DFT results

Sr3Hf2ZrO9 (P4/mmm) (+1.5% biaxial strain in the (001) plane) was studied in SCAN, where its calculated lowest direct band-gap energy E_dir equals 4.226 eV.
ZrSnS2Se2 (P-3m1) was studied in LAK (remark: doubtful: it includes the strain energy of another functional's geometry), where its formation energy from the elements equals -1.0 eV atom⁻¹.
Within DFT-r2SCAN, YNbO2Se2 (P-4m2) is found to have a calculated lowest direct band-gap energy E_dir of 0.173 eV.
Within PBE0@PBE, ordered Cs₀.₅Rb₀.₅MgCl₃ (P6̄m2) is found to have a calculated bandgap of 7.1 eV.
YLuH6O6 (P-6) was studied in DFT-HSE06, where its calculated bandgap equals 5.6 eV.
ordered In₀.₅Ga₀.₅As (P3m1) was studied in DFT-PBEsol (remark: without LO-TO splitting), where its ω_max(Γ) equals 244 cm-1.
Zr3Si3Sb8 (P-6) was studied in optB88-vdW, where its calculated bandgap equals 0.0 eV.
MoSeTe (Imm2) (ordered Imm2 structure with 55% unlike-atom pairs) was studied in rev-vdW-DF2, where its formation energy from the elements equals -0.5 eV atom⁻¹.
ordered Cd₀.₂Zn₀.₈S (R3m) ([0001]–[11̄00] shear strain: +4.5%) was studied in DFT-PBEsol, where its calculated lowest direct band-gap energy E_dir equals 1.507 eV. Experimentally, Cd0.2Zn0.8S (alloy, F-43m) has a band gap of 3.25 eV (film, 190 nm, optical absorption).
cubic H₂Tb (-0.75% (111) biaxial strain) was studied in CHGNet 0.3.0 (machine-learned potential) (remark: not the ground state), where its energy relative to the unstrained structure equals 0.451 meV per atom and its average in-plane normal stress (+ tensile, − compressive) equals -0.955 GPa.
MoReS₃Te (P3m1) (-0.5% (0001) biaxial strain) was studied in DFT (LDA), where its average DOS within approximately ±0.2 eV of the Fermi level equals 0.332 states/eV per atom.
Within DFT-PBE, In₂Te₅ (I4/m) (+2.25% axial strain in the [001] direction) is found to have a calculated bandgap of 0.7 eV.
Within rSCAN, ordered AlP₀.₂₅As₀.₇₅ (Cm) is found to have a hole conductivity effective mass (directional harmonic mean) of 0.289 mₑ.
Within DFT (LDA), BGaP₂ (R3m) is found to have a G_Hill of 83.26 GPa, a modulus of elasticity (Hill average) of 201.5 GPa, a c11 of 218.9 GPa, a c12 of 54.08 GPa and a c13 of 52.89 GPa.
Within MACE-MPA-0 (machine-learned potential), ordered Ta₀.₅Nb₀.₅C (R3̄m) (under uniaxial strain of +2.25% in the [0001] direction, other dimensions fixed) is found to have an energy relative to the unstrained structure of 9.782 meV per atom and a σ (uniaxial, tension positive) of 12.07 GPa.
ordered Hf₀.₂₅Zr₀.₅Ti₀.₂₅O₂ (I4̄2m) was studied in DFT-HSE06, where its calculated bandgap equals 5.2 eV.